Computed values

Crystal; Space group; System; Functional; Volume [Å³ per atom]; measured
BaOsO3; Pm-3m; at 8 GPa; r²SCAN+SOC; 12.5; -
Sc2GaN3; Immm; -1.2% biaxial strain in the (001) plane; DFT-PBEsol; 10.4; -
SrZnO2; Pnma; -; PET-MAD-S 1.6+D3(BJ) (machine-learned potential); 13.5; volume = 13.90 Å³/atom (diffraction)
CuSiAsTe; R3m; -; DFT (LDA); 22.7; -